Calculated properties

- RbLiSnF₆ [P312]: HSE06 electron effective mass 0.72 m₀
- RbKMoCl₄Br₂ [C2]: PBEsol electronic DOS in a window of about ±0.2 eV centered on the Fermi energy 0.586 states/eV per atom, electron spin polarization in an energy window around EF 100 %, maximum site-projected spin moment 1.425 μ_B
- cubic ScPb₂TaO₆ [Fm3̄m]: HSE06 cell volume per atom 13.4 Å3/atom
- B2 CuTi [Pm-3m]: PBEsol density 6.577 g/cm³, mean distance to the closest neighbouring atom 2.634 Å, a-axis length 3.041 Å, average distance from the Ti site to its 8 nearest neighbors 2.634 Å; vs expt.: CuTi (amorphous): density = 6.25 g/cm³
- InGaWO₆ [P3̄1c]: HSE06 theoretical Eg^dir 4.304 eV
- LiVRhTl [F4̄3m]: vdW-DF-C09 bulk modulus B 142 GPa
- Ba₂SrIn₂As₄ [C2/m]: PET-OMat-S (machine-learned potential) formation energy -0.83 eV per atom
- Ni₈Al₂P [Immm], uniaxially strained by +2.4% along [100]: PBEsol electronic DOS in a window of about ±0.4 eV centered on the Fermi energy 0.754 states/eV per atom, E_strain 5.489 meV atom⁻¹, uniaxial normal stress (compression negative) 6.644 GPa
- CuSc₂AlO₅ [P3m1]: AK13 optical absorption threshold at 10 per micron 3.958 eV, reflectance at 589 nm 12.62 %, real part of the complex refractive index at 589 nm 2.093, 589 nm extinction coefficient 0.120, real part of the complex refractive index at 193 nm 2.566, 193 nm extinction coefficient 1.260
- C₁₀H₆Br₂AgCl₄N₂ [P1̄], under 1 GPa pressure: r2SCAN+D3(BJ) cell volume per atom 14.1 Å3/atom
- Ga₅AlN₃As₃ [P3m1]: PET-OMAD-S (machine-learned potential) cell volume per atom 16.3 Å3/atom
- tetragonal SrHfO3 [I4/mcm]: MS2 theoretical Eg^dir 4.417 eV; vs expt.: SrHfO3 (Pnma): band gap = 6.1 eV (film, spectroscopic ellipsometry)
- SiMnSe₄ [C2/m], cell parameters taken from TiMnSe₄: HSE06 theoretical band-gap energy 0.00 eV
- Zr₄HfAlN₆ [C2/m], under biaxial strain of -1% in the (001) plane: PBEsol cell volume per atom 12.4 Å3/atom
- NiRuF₆ [P312]: PBEsol formation energy -1.67 eV per atom
- Ge₃Bi₂Te₆ [R3m]: r2SCAN+rVV10 a-axis length 4.241 Å, c 64.67 Å, density 6.929 g/cm³, mean distance to the closest neighbouring atom 2.935 Å, shortest Bi nearest-neighbour distance 3.039 Å, maximum distance from Bi to its first-shell neighbors 3.252 Å; vs expt.: a = 4.273 Å (powder X-ray diffraction), density = 7.15 g/cm³ (directly measured density)
- GaAlBi₂ [Pmm2]: r2SCAN cell volume per atom 32.1 Å3/atom
- Co₃GaGe₂ [P6/mmm]: MACE-MPA-0 (machine-learned potential) formation energy -0.27 eV per atom
- GeSiO₄ [C222₁], +1.5% (010) biaxial strain, out-of-plane dimension fixed: PBEsol E_strain 0.384 meV atom⁻¹, average in-plane stress (σxx + σyy)/2 (tensile > 0) 0.681 GPa
- MnPd₄Pt [C2/m]: mTASK theoretical band-gap energy 0.00 eV
- Na3Cu3P2S8 [P1]: HSE06 formation energy -0.67 eV per atom
- Cs₂AuAs [Cmcm]: HSE06 theoretical Eg^dir 1.589 eV, hole eff. mass (directional harmonic avg.) 1.000 m₀
- Bi₂Sb₄O₈BrCl [I4/mmm]: PBEsol static dielectric constant κ 56.5
- PbSn₂Se₃ [P3̄m1]: SCAN theoretical band-gap energy 0.00 eV